First-principles data

According to HSE06 hybrid DFT, KSrCO3F [P-6m2] has a theoretical smallest direct gap of 6.062 eV. Measurements on KSrCO3F (P-6m2) find an optical gap of 6.36 eV (single crystal, UV transmission cut-off wavelength).

At the HSEsol level, tetragonal Ag2ZnSnTe4 [I-4, no. 82] ((001)-plane biaxial strain: +2.25%) shows a theoretical smallest direct gap of 0.811 eV, an energy relative to the unstrained cell of 4.551 meV/atom and a mean in-plane stress, positive in tension of 1.021 GPa.

According to B3PW91, CsKPdCl4 [Pmmm] (-1.5% biaxial strain in the (001) plane) has a theoretical smallest direct gap of 3.506 eV.

At the r2SCAN meta-GGA level, triclinic BaCu2TiS3Se [P1, no. 1] shows a theoretical smallest direct gap of 1.070 eV.